{"compound": "Ti3Si4C7", "space_group": "R3m", "system": "-1% biaxial strain in the (10-10) plane", "method": "HSE06", "atomic volume [Å^3/atom]": 11.2}
{"compound": "Co₂CuAl₂", "space_group": "Cm", "method": "EAM (force field)", "remark": "doubtful: it relaxed to a cell whose proportions differ from the given one's by over 8%", "atomic volume [Å^3/atom]": 13.3}
{"compound": "LiCaRuGa₃", "space_group": "R3m", "system": "+1.5% biaxial strain parallel to (0001)", "method": "HSE06", "atomic volume [Å^3/atom]": 18.0}
{"compound": "ordered Cd₀.₂₅Zn₀.₇₅Se₀.₇₅Te₀.₂₅", "space_group": "Cm", "method": "WC", "atomic volume [Å^3/atom]": 25.9}
{"compound": "Cu₂ZnPbSe₄", "space_group": "I-4", "system": "pressure: 6 GPa", "method": "r²SCAN", "atomic volume [Å^3/atom]": 22.0}
{"compound": "inverse Heusler Mn2RuSn", "space_group": "F-43m", "system": "-1% biaxial strain in the (111) plane", "method": "r²SCAN", "atomic volume [Å^3/atom]": 15.5}
{"compound": "AgCuGa2O4", "space_group": "P-6m2", "system": "at 3 GPa", "method": "r²SCAN", "atomic volume [Å^3/atom]": 11.2}
{"compound": "kesterite-type Cu₂ZnGeTe₄", "system": "-1.5% biaxial strain parallel to (001)", "method": "LDA", "atomic volume [Å^3/atom]": 25.9}
{"compound": "YSc₂In₂N₅", "space_group": "Imm2", "method": "PBEsol", "atomic volume [Å^3/atom]": 12.4}
{"compound": "CsAsH₂", "space_group": "Cm", "method": "r²SCAN", "atomic volume [Å^3/atom]": 25.0}
{"compound": "CuAu-ordered CuInSe₂", "method": "r²SCAN", "atomic volume [Å^3/atom]": 24.6, "measured": "CuInSe2 (I-42d): volume = 24.24 Å³/atom (diffraction)"}
{"compound": "Hf₂MoCu", "space_group": "P4/mmm", "method": "r²SCAN", "atomic volume [Å^3/atom]": 17.5}
{"compound": "ordered Ta₀.₅Nb₀.₅P", "space_group": "Pmm2", "system": "+1.5% biaxial strain parallel to (010)", "method": "LDA", "atomic volume [Å^3/atom]": 15.7}
{"compound": "Ga3AlN4", "space_group": "P3m1", "system": "+2.4% biaxial strain in the (0001) plane", "method": "PET-MAD-S 1.6 (machine-learned potential)", "atomic volume [Å^3/atom]": 11.5}
{"compound": "Rb₂K₃AgO₂Te", "space_group": "Pmm2", "method": "SevenNet-0 (machine-learned potential)", "atomic volume [Å^3/atom]": 32.4}
{"compound": "MoWGe4", "space_group": "Cmmm", "system": "at 6 GPa", "method": "SCAN+rVV10", "atomic volume [Å^3/atom]": 14.3}